Formula & Space group & Case & Theory & Mean atomic volume [Å^3/atom] & measured \\
\hline
PbPdF6 & R-3 & - & DFT-PBE & 16.4 & - \\
hexagonal MoTaSe4 & #187 & - & r2SCAN+rVV10 & 21.5 & - \\
orthorhombic VBr5 & #59 & - & r2SCAN+D4 & 33.1 & - \\
BaV2H6 & Fd-3m & - & DFT-r2SCAN & 10.7 & - \\
orthorhombic UO3H & #33 & - & r2SCAN+rVV10 & 13.3 & - \\
monoclinic HfMgLuLaO6 & #4 & - & DFT-r2SCAN & 12.5 & - \\
Cs2CuMnBr6 & Cmc21 & - & r2SCAN+U+rVV10 & 30.5 & - \\
cubic FeNaRb2Cl6 & #225 & - & r2SCAN+rVV10 & 25.8 & - \\
KAgI2 & I-42d & - & r2SCAN+rVV10 & 37.1 & - \\
monoclinic TaYSr2O6 & #14 & - & DFT-r2SCAN & 14.1 & volume = 14.04 Å³/atom (293 K, diffraction) \\
hexagonal PbNiY2P & #194 & - & DFT-r2SCAN & 22.1 & - \\
tetragonal Si3O4Br2Cl2 & #82 & - & DFT-r2SCAN & 27.2 & - \\
hexagonal PbNaSb & #186 & - & DFT-r2SCAN & 32.5 & - \\
orthorhombic Nb2UB4 & #71 & no spin & DFT-r2SCAN & 11.7 & - \\
orthorhombic Mo2O5 & #65 & - & r2SCAN+U & 13.2 & - \\
LiBO2 & Pmc21 & - & r2SCAN+rVV10 & 7.1 & LiBO2 (P21/c): volume = 9.26 Å³/atom (diffraction) \\
tetragonal In8PtCe2 & #123 & - & DFT-PBE & 25.1 & - \\
monoclinic Ga2Si2O7 & #12 & - & DFT-r2SCAN & 10.4 & - \\
tetragonal Mn2Rb3As2F & #139 & - & DFT-PBE & 26.9 & - \\
orthorhombic PbAuPd & #62 & - & DFT-r2SCAN & 20.0 & - \\
tetragonal In2W15Ti3 & #123 & no spin & DFT-r2SCAN & 16.5 & - \\
trigonal CuLuTe2 & #156 & - & r2SCAN+D4 & 27.0 & - \\
orthorhombic Ir2PrB2 & #70 & no spin & DFT-PBE & 15.3 & - \\
hexagonal MgBaOTe & #186 & - & HSEsol & 26.5 & - \\